Calculated properties

compound  symmetry  case  experimental value  functional  remark  result
lead(II) oxide  -  2D form  -  DFT-LDA  -  ionisation energy 5.0 eV
NiMo  P4/mmm, #123  +1.6% (001) biaxial strain  -  MACE-MPA-0 (machine-learned potential)  -  softest optical mode frequency at q = 0 (negative if unstable) 98.06 cm⁻¹
Ge5SiN8  I-4, #82  -  -  HSE06@PBE  -  calculated min. direct gap 3.855 eV
AlGa2BN4  P3m1, #156  pressurized to 8 GPa  -  HSE06@PBE  -  calculated min. direct gap 4.657 eV
HfSi2O6  C222, #21  applied [100]–[001] shear of +2.4%  -  GGA-PBEsol  doubtful  harmonic mean of the directional hole effective masses 1.971 m_e
ZnK4P2  R-3m, #166  -  -  HSE06@PBE  -  calculated bandgap energy 1.5 eV
AlB3N4  Imm2  -  -  PBE+D3(BJ)  -  lattice parameter along the a axis 2.640 Å; c lattice constant 4.709 Å; mass density 2.432 g/cm^3; mean distance to the closest neighbouring atom 1.500 Å
W3Mo2  Fmmm  -2% biaxial strain in the (001) plane  -  EAM (force field)  -  V/N 15 Å³/atom
Ir3AgPt  R3m, #160  -  -  r2SCAN+rVV10  -  calculated bandgap energy 0.0 eV
orthorhombic nickel monosilicide  Pnma, #62  applied [010]–[100] shear of +2.25%  unstrained NiSi (Pnma): band gap 0 eV (a metal, no gap)  WC  -  calculated bandgap energy 0.0 eV
Ga4FeMnO8  F-43m, #216  -3.6% [110] uniaxial strain  -  r2SCAN meta-GGA  not the ground state  highest spin moment of any atom 4.370 μB; strain energy E_s -2.647 meV per atom; σ_uniaxial (tensile > 0) -6.919 GPa
CaBaSi4  P2/m, #10  in the unit cell of BaSrSi4  -  GGA-PBEsol  -  average DOS within approximately ±0.2 eV of the Fermi level 0.231 states/eV per atom
α-iron  -  -  C12 138.1 GPa (extrapolated to 0 K, ultrasonic), C44 121.9 GPa (measured constants extrapolated to 0 K), ordered moment 2.2 μB (bcc, for Fe, 0 K, neutron diffraction), Poisson's ratio 0.293 (bcc), longitudinal speed of sound 5.96 km/s (298 K, Armco iron), transverse speed of sound 3.24 km/s (α, 298 K)  revPBE  -  C12 130.4 GPa; C44 84.73 GPa; highest spin moment of any atom 2.233 μB; polycrystalline Poisson's ratio ν (Hill average) 0.312; longitudinal sound velocity v_l (polycrystalline) 5.758 km s⁻¹; speed of sound (shear waves, polycrystal) 3.010 km s⁻¹
rock-salt cadmium sulphide  Fm-3m, #225  -  -  revPBE  -  C11 136.8 GPa
ZnCdS2  P3m1, #156  -  -  SevenNet-0 (machine-learned potential)  -  V/N 23 Å³/atom
SbVN2Cl2  -  sheet, +0.8% biaxial strain in its plane  -  DFT-LDA  -  average DOS within approximately ±0.2 eV of the Fermi level 0.360 states/eV per atom
KNa3Ga6  I4mm  at 4.5 GPa  -  PW91  -  calculated bandgap energy 0.0 eV
inverse Heusler AlCoMn2  -  +0.8% (001) biaxial strain  -  PBE0  doubtful: the step to a band edge, which was taken from another method's bands, may not hold here  calculated bandgap energy 0.5 eV
Nb5ZrN6  Cmmm, #65  -  -  WC  -  average DOS within approximately ±0.4 eV of the Fermi level 0.452 states/eV per atom
HfSiO4  F-43m  -  -  PET-MAD-S 1.6+D3(BJ) (machine-learned potential)  -  compression modulus 110 GPa
CdSiCS  P3m1, #156  -  -  GGA-PBEsol  -  lattice parameter along the a axis 3.643 Å; c lattice constant 6.267 Å; mass density 4.254 g/cm^3; mean distance to the closest neighbouring atom 2.012 Å
AlGa4AsPSb3  Cm, #8  under uniaxial strain of +3% in the [001] direction, other dimensions fixed  -  GGA-PBE  -  strain energy E_s 7.715 meV per atom; σ_uniaxial (tensile > 0) 3.018 GPa
WTiO4  Cmmm  +0.75% biaxial strain in the (001) plane  -  GGA-PBE  -  average DOS within approximately ±0.2 eV of the Fermi level 0.628 states/eV per atom; strain energy E_s 1.485 meV per atom; average in-plane stress (σ_xx + σ_yy)/2 (tensile > 0) 2.985 GPa
V3MoO8  C2/m, #12  -  -  HSE06 hybrid DFT  -  highest spin moment of any atom 1.707 μB
SrAl4  I4/mmm  +3% uniaxial strain along [001]  -  PBE+D3(BJ)  without LO-TO splitting  maximum zone-center phonon frequency (no LO-TO splitting) 347 cm⁻¹
GeZrBi2Br2  -  2D form  -  GGA-PBE  -  ΔH_f -0.4 eV atom⁻¹
Sc5AlN6  P-3m1  -  -  HSE06 hybrid DFT  doubtful: the step to a band edge, which was taken from another method's bands, may not hold here  calculated min. direct gap 2.264 eV
InAgCa6  P-6m2, #187  -  -  GGA-PBEsol  without LO-TO splitting  maximum zone-center phonon frequency (no LO-TO splitting) 211 cm⁻¹
W2Se3S  -  2D form, uniaxial ε = +3% along the shortest lattice translation  -  GFN1-xTB (tight binding)  -  harmonic mean of the directional hole effective masses 0.756 m_e; strain energy E_s 8.553 meV per atom; uniaxial stress (tension positive) 2.844 N/m
L11 NiCu  R-3m  at 1.5 GPa  -  EAM (force field)  -  softest optical mode frequency at q = 0 (negative if unstable) 133.9 cm⁻¹
AlIn2P2As  P3m1, #156  -  -  r2SCAN meta-GGA  -  compression modulus 70 GPa
In2Mg2Ba4Si3Ge  Fmm2, #42  -  -  GGA-PBEsol  -  V/N 30 Å³/atom